DFT (PBEsol) run on HfTiSi4 (space group F222), neutral Hf vacancy, 36-atom cell finished: density of states within about 0.4 eV of the Fermi level = 0.407 states/eV per atom
HISS run on orthorhombic TiCoSn (010) surface (space group Pnma), 8.1 Å slab (remark: doubtful: it includes the strain energy of another functional's geometry) finished: surface energy = 1.92 J/m2
r2SCAN+rVV10 run on HfSiO4 (space group I41/amd), Pd substituting for Si, 1 in 8 finished: computed widest gap near the Fermi level = 3.652 eV, computed gap between filled and empty levels = 1.412 eV [measured: undoped HfSiO4 (amorphous): band gap = 6.0 eV]
MACE-MPA-0 (machine-learned potential) run on rhombohedral Fe2Co2Al (space group R-3m) (remark: without LO-TO splitting) finished: highest zone-center phonon = 340 cm-1
LAK run on monoclinic Sn2BiSb3Te8 (space group Cm), neutral Te monovacancy (V(Te)) (site 5 of 8), supercell of 42 atoms finished: computed gap between filled and empty levels = 0.000 eV
TASK run on orthorhombic Ba2VN3 (space group Cmce), substitutional Ge impurity at the N site (Ge(N)) (site 2 of 3), substitution level 1/12 finished: computed widest gap near the Fermi level = 0.413 eV, computed gap between filled and empty levels = 0.141 eV
r2SCAN+D3(BJ)-ATM run on RbPS3 (space group Immm), neutral P vacancy, 40-atom cell, from the pure elements (remark: doubtful: it includes the strain energy of another functional's geometry) finished: formation energy = 2.26 eV
DFT (r2SCAN) run on rhombohedral CsTlCl2 (space group R3m), substitutional Cd impurity at the Tl site (Cd(Tl)), 14.3% Cd doping finished: computed widest gap near the Fermi level = 2.029 eV, computed gap between filled and empty levels = 1.068 eV
hybrid DFT (HSE06) run on SrCuGa2Al (space group I-4m2) finished: computed band gap = 0.00 eV
BEEF-vdW run on trigonal CsMnO6At (space group P312), neutral native O interstitial (O(i)), 27-site supercell, all Δμ = 0 relative to the elemental phases (remark: doubtful: it includes the strain energy of another functional's geometry) finished: formation energy = 2.82 eV
PBEsol+U+SOC run on orthorhombic TbNiAl2 (space group Cmcm) finished: magnetic moment = 1.55 μB/atom [measured: saturation moment per atom = 1.755 μB (polycrystal, 2 K, isothermal magnetization)]
OFR2 run on rhombohedral MgPb3S4 (space group R-3m) finished: hole mass (harmonic mean over directions) = 0.217 m_e
r2SCAN+rVV10+SOC run on rhombohedral La2Rh3Zn (space group R-3m) finished: density of states within about 0.4 eV of the Fermi level = 0.445 states/eV per atom
PET-OMat-S (machine-learned potential) run on orthorhombic ZrMoSi (100) surface (space group Pnma), 13.9 Å slab finished: surface energy = 2.64 J/m2
hybrid DFT (HSE06) run on LiO (space group Pnma), (001) surface, 9.2 Å film finished: surface energy = 0.91 J/m2
DFT (PBEsol) run on Co3Ni2Cu5 (space group P3m1) finished: density of states within about 0.4 eV of the Fermi level = 0.750 states/eV per atom, spin polarisation near the Fermi level = -50.31 %, largest spin moment on one atom = 1.718 μB
DFT (PBEsol) run on SrRhAl4Si2 (space group P4/mmm), Ga substituting for Al, 1 in 16 finished: density of states within about 0.4 eV of the Fermi level = 0.248 states/eV per atom
PET-OMat-S (machine-learned potential) run on tetragonal RhPt (space group P4/nmm), neutral Pt monovacancy (V(Pt)), 32-atom host supercell, Rh-rich regime finished: formation energy = 1.21 eV
hybrid DFT (HSE06) run on AuAsTe4 (space group C2/m), (010) surface, 6.3 Å film finished: computed band gap = 0.24 eV
PET-OMat-S (machine-learned potential) run on orthorhombic Cu2AsSe2S (space group Cmc21) finished: shear modulus (Hill average) = 14.59 GPa, Young's modulus (Hill average) = 39.72 GPa, Poisson's ratio (Hill average) = 0.361, longitudinal speed of sound in a polycrystal = 3.737 km/s, transverse speed of sound in a polycrystal = 1.741 km/s, elastic Debye temperature = 206.6 K
DFT (PBEsol) run on tetragonal YScIn2N4 (110) surface (space group P4mm), 9.4 Å slab finished: electron affinity = 3.21 eV
DFT (r2SCAN) run on Fe2Co3Ge (space group P-3m1), (10-10) surface, 3.4 Å film finished: magnetic moment = 1.90 μB/atom
hybrid DFT (HSE06) run on cubic Ti3Ga2O (space group P4132), substitutional Pb impurity at the Ga site (Pb(Ga)), substitution level 1/8 finished: density of states within about 0.4 eV of the Fermi level = 0.251 states/eV per atom
DFT (PBEsol) run on tetragonal NpAu2Si2 (100) surface (space group I4/mmm), 8.3 Å slab finished: magnetic moment = 0.84 μB/atom
r2SCAN+rVV10 run on orthorhombic MoRu2Ni (100) surface (space group Imm2), 4.1 Å slab (remark: doubtful) finished: density of states within about 0.2 eV of the Fermi level = 1.178 states/eV per atom
DFT-LDA run on monoclinic Bi2Si2O7 (space group C2/m), substitutional In impurity at the Si site (In(Si)), substitution level 1/6 (remark: doubtful: it includes the strain energy of another functional's geometry) finished: substitution energy = 6.15 eV
DFT-LDA run on rhombohedral NaAgF6 (space group R-3), substitutional K impurity at the Na site (K(Na)), substitution level 1/4 finished: computed widest gap near the Fermi level = 1.028 eV, computed gap between filled and empty levels = 1.028 eV
DFT-LDA run on BaSF (space group C2/m), (100) surface, 11.7 Å film finished: computed smallest direct gap = 2.026 eV [measured: bulk BaSF (C2/m): band gap = 2.7 eV (optical reflectance)]
DFT (PBEsol) run on trigonal CsYSnCl6 (space group P312) (remark: doubtful) finished: electron effective mass = 2.18 m_e
TASK run on Sc2NiAl8 (space group P4/mmm) finished: density of states within about 0.4 eV of the Fermi level = 0.270 states/eV per atom
WC run on tetragonal Sc4TiSb5 (001) surface (space group I4/mmm), 14.4 Å slab (remark: doubtful: it includes the strain energy of another functional's geometry) finished: surface energy = 0.66 J/m2
DFT-LDA run on hexagonal Mo2GaB (11-20) surface (space group P63/mmc), 7.7 Å slab finished: computed band gap = 0.00 eV